Computed values

We ran r2SCAN+U on alpha-NaMnO2 (C2/m) and found that its isochoric specific heat at 298 K is 0.717 J/(g K).
We ran DFT-r2SCAN on ThRhSi3 (I4mm) and found that its resistivity at 300 K (a) is 26 μΩ cm and its resistivity at 300 K (c) is 56 μΩ cm.
Measurements on InN (F-43m) find a highest zone-centre phonon of 457 cm⁻¹ (film, Raman scattering). When rock-salt InN (Fm-3m) is calculated with DFT-r2SCAN (remark: without LO-TO splitting), the highest zone-center phonon is 283 cm⁻¹.
When LaCrN3 (C2/c, no. 15) is calculated with DFT-r2SCAN, the energy above hull is 156 meV/atom, the cohesive energy is 5.32 eV/atom and the density is 5.21 g/cm³.
We ran DFT-r2SCAN on Rb5Li6B11O22 (C2, no. 5) and found that its elastic constant (C44) is 29.4 GPa, its elastic constant (C55) is 24.0 GPa, its elastic constant (C66) is 27.6 GPa, its elastic constant (C15) is 15.4 GPa, its elastic constant (C25) is 3.5 GPa and its elastic constant (C35) is 13.6 GPa.
When Na2ZnS2 (Ibam, no. 72) is calculated with DFT-r2SCAN, the static dielectric constant is 10.9.
When ZnMn2GaO6 (P1, no. 1) (300 K) is calculated with r2SCAN+U, the lattice thermal conductivity is 8.8 W/(m K), the isotopically pure lattice thermal conductivity is 8.9 W/(m K), the lattice thermal conductivity in 100 nm grains is 5.3 W/(m K), the lattice thermal diffusivity is 2.8 mm²/s, the isochoric heat capacity is 3.18 MJ/(m³ K) and the heat capacity weighted anharmonic linewidth percent of frequency is 1.8.
We ran DFT-r2SCAN on LuAgSn (P-62m, no. 189) and found that its resistivity rise at 300 K is 0.35 % per K, its resistivity at 77 K is 9.4 μΩ cm, its resistivity of 8nm wire along best of three axes at 300 K is 54 μΩ cm, its current weighted mean free path at 300 K is 16 nm, its Drude lifetime at 300 K is 31 fs and its electronic thermal conductivity by Wiedemann Franz at 300 K is 16 W/(m K).
We ran DFT-r2SCAN on Ga2SnO4 (Ama2, no. 40) and found that its largest longitudinal e is 1.13 C/m², its size of hydrostatic d is 9.3 pC/N, its largest longitudinal g is 366 mV m/N and its largest thickness coupling k2 is 15.1 %.
We ran DFT-r2SCAN on Gd3NbO7 (Pnma, no. 62) (300 K) and found that its frequency below which heat is carried (50%) is 52 cm-1 and its frequency below which heat is carried (90%) is 251 cm-1.
We ran DFT-r2SCAN on Ca2Ga2O5 (Ima2, no. 46) and found that its isochoric specific heat at 298 K is 0.590 J/(g K).
We ran DFT-r2SCAN on Na4TiO4 (P-1, no. 2) (600 K) and found that its lattice thermal conductivity within one 100 nm grain (a) is 1.9 W/(m K), its lattice thermal conductivity within one 100 nm grain (b) is 1.9 W/(m K) and its lattice thermal conductivity within one 100 nm grain (c) is 2.0 W/(m K).
We ran HSE06 + SOC on holes in zinc-blende InSb (F-43m) and found that its Seebeck coefficient at 600 K (doping 1e+18 per cm³) is -6 μV/K, its Seebeck coefficient at 600 K (doping 1e+19 per cm³) is 264 μV/K and its Seebeck coefficient at 600 K (doping 1e+20 per cm³) is 128 μV/K.
We ran r2SCAN+U on GdMnGe2O7 (Cmme, no. 67) (600 K) and found that its cubic forces at classical thermal displacements percent of harmonic is 19, its four phonon percent of heat carrying phonons scattering is 11 and its tunnelling percent of conductivity is 15.
When n-type conduction in CaAu2(SO4)4 (C2/m, no. 12) is calculated with HSE06 + SOC (remark: The electrons are so heavy that they may hop rather than move in bands, which the calculation assumes), the Seebeck coefficient at 900 K (doping 1e+18 per cm³) is -829 μV/K, the Seebeck coefficient at 900 K (doping 1e+19 per cm³) is -630 μV/K, the Seebeck coefficient at 900 K (doping 1e+20 per cm³) is -432 μV/K and the Seebeck coefficient at 900 K (doping 1e+21 per cm³) is -234 μV/K.
We ran HSE06 + SOC on electrons in Sr2(O2)F2 (C2/m) and found that its Seebeck coefficient at 600 K (doping 1e+18 per cm³) is -701 μV/K, its Seebeck coefficient at 600 K (doping 1e+19 per cm³) is -503 μV/K, its Seebeck coefficient at 600 K (doping 1e+20 per cm³) is -308 μV/K and its Seebeck coefficient at 600 K (doping 1e+21 per cm³) is -137 μV/K.
We ran r2SCAN+U and HSE06 on SrLaFeSnO6 (Pc, no. 7) and found that its static dielectric constant is 23.1.
We ran DFT-r2SCAN on ordered In0.125Ga0.875N (Cm, no. 8) and found that its band gap's slope at 300 K (by thermal expansion) is -0.08 meV/K, its band gap's zero point shift (by thermal expansion) is -44 meV and its band gap's shift at 300 K (by thermal expansion) is -55 meV.
When Ag2ZnGeSe4 (I-4, no. 82) is calculated with r2SCAN + SOC (remark: The undoped crystal's own electrons and holes change the coefficient by 10 μV/K or more up to 10¹⁹ per cm³ at 900 K, and the second set's often at heavier doping and lower temperature too. Those values, of which some even have their sign reversed, hang on the gap, and on giving electrons and holes the same relaxation time. r2SCAN usually makes a gap too narrow. HSE06 gives these bands a gap of 1.23 eV), the undoped conductivity over relaxation time (a, 600 K) is 0.0068 ×10¹⁸ per Ω m s, the undoped conductivity over relaxation time (a, 900 K) is 0.11 ×10¹⁸ per Ω m s, the undoped conductivity over relaxation time (c, 600 K) is 0.0078 ×10¹⁸ per Ω m s and the undoped conductivity over relaxation time (c, 900 K) is 0.12 ×10¹⁸ per Ω m s.
We ran DFT-r2SCAN on Zn2GeSiP4 (I-4, no. 82) (600 K) and found that its cubic forces at classical thermal displacements percent of harmonic is 22, its four phonon percent of heat carrying phonons scattering is 12 and its tunnelling percent of conductivity is 1.
We ran DFT-r2SCAN on La3AgGeS7 (P63, no. 173) (600 K) and found that its lattice thermal conductivity (a) is 0.88 W/(m K), its lattice thermal conductivity (b) is 0.88 W/(m K) and its lattice thermal conductivity (c) is 1.6 W/(m K).
We ran DFT-r2SCAN on Sr2Pd2In (C2/c, no. 15) and found that its highest phonon energy is 20 meV.
We ran r2SCAN+U on V3O5 (P2/c) and found that its rms displacement along one axis at 298 K (V) is 0.058 Å and its rms displacement along one axis at 298 K (O) is 0.070 Å.
We ran DFT-r2SCAN on Sc2SbSe (Pmmn) and found that its phonon energy below which half of the resistivity at 77 K lies is 19 meV.